| compound | space group | case | method | remark | volume [Å³/atom] | experiment |
|---|---|---|---|---|---|---|
| orthorhombic Ca2CdO3 | Immm, no. 71 | - | DFT (LDA) | - | 13.8 | - |
| orthorhombic ordered Ba0.5Sr0.25Ca0.25Se | Cmmm, no. 65 | - | PET-OMat-S+D3(BJ) (machine-learned potential) | - | 32.3 | - |
| rhombohedral Pb2MgSnTe4 | R3m, no. 160 | (11-20) plane strained biaxially by +2% | DFT-HSE06 | - | 32.6 | - |
| tetragonal ZrMo3C4 | I4/mmm, no. 139 | - | DFT-HSE06 | - | 10.7 | - |
| NaCl-type chromium monocarbide | - | (110) plane strained biaxially by -1.6% | PET-OMat-S (machine-learned potential) | - | 8.2 | - |
| orthorhombic ordered Mg0.4Cd0.6S0.8Se0.2 | Imm2, no. 44 | - | DFT-r2SCAN | - | 24.9 | - |
| Cd4S3Se | P3m1 | - | vdW-DF-cx | - | 25.6 | - |
| monoclinic ordered Sn0.5Ge0.5S0.25Se0.75 | Pm, no. 6 | - | DFT (LDA) | - | 23.1 | - |
| orthorhombic ordered Mg0.5Cd0.5Se0.5S0.5 | Pmm2, no. 25 | (001) plane strained biaxially by -1.5% | PET-OMAD-S (machine-learned potential) | - | 19.7 | - |
| PdAuAgIn | I-4m2 | -2.4% biaxial strain in the (100) plane | TM | - | 16.8 | - |
| cubic CaMgIn2 | Fm-3m, no. 225 | - | SevenNet-0 (machine-learned potential) | - | 26.0 | - |
| orthorhombic TaNb2WP4 | Pmm2, no. 25 | - | optB86b-vdW | - | 15.5 | - |
| Heusler ZrNi2Sn | - | - | LAK | - | 16.1 | volume = 15.38 Å³/atom (diffraction) |
| tetragonal TaNi2Cu | P4/mmm, no. 123 | - | DFT-r2SCAN | - | 12.6 | - |
| rhombohedral CrSbF6 | R-3, no. 148 | - | DFT-r2SCAN | doubtful: two programs disagree under PBEsol | 14.4 | - |
| orthorhombic ordered Mg0.2Cd0.8Se0.2Te0.8 | Imm2, no. 44 | - | PET-OMat-S (machine-learned potential) | - | 34.4 | - |
| hexagonal Ti4GaSn | P-6m2, no. 187 | (11-20) plane strained biaxially by -1.5% | r²SCAN+SOC | - | 16.8 | - |
| trigonal InAl5P4As2 | P3m1, no. 156 | - | DFT-PBEsol | - | 22.0 | - |
| tetragonal KCuF2 | I-42d, no. 122 | - | HSE12+SOC | - | 16.2 | - |
| tetragonal RbScO2 | I-42d, no. 122 | at 3 GPa | DFT-r2SCAN | - | 17.9 | RbScO2 (P63/mmc) at ambient pressure: volume = 14.63 Å³/atom (diffraction) |
| rhombohedral CdAlSbS | R3m, no. 160 | - | DFT-PBEsol | - | 26.8 | - |
| LaNiMnGe2 | F222 | - | HISS | doubtful | 18.6 | - |
| Cu3Au-type HfIr3 | - | - | rMS-RPBEl | - | 15.1 | volume = 15.23 Å³/atom (diffraction) |
| TiNH | F-43m | - | PBEsol+U | - | 8.4 | - |